Calculations on CuVF₃ (#99) with r2SCAN+U yield a cell volume per atom of 14 Å3/atom. With r2SCAN+rVV10, we obtain for Ba₃Mn₂As₂Te₂ (#139) a cell volume per atom of 29 Å3/atom. As measured, WO3 (P21/c) has a volume of 13.24 Å³/atom (diffraction). With r2SCAN+rVV10, we obtain for γ-WO₃ (no spin) a cell volume per atom of 13 Å3/atom. With DFT (r2SCAN), we obtain for TiGa₃Si₂ (#65) a cell volume per atom of 17 Å3/atom.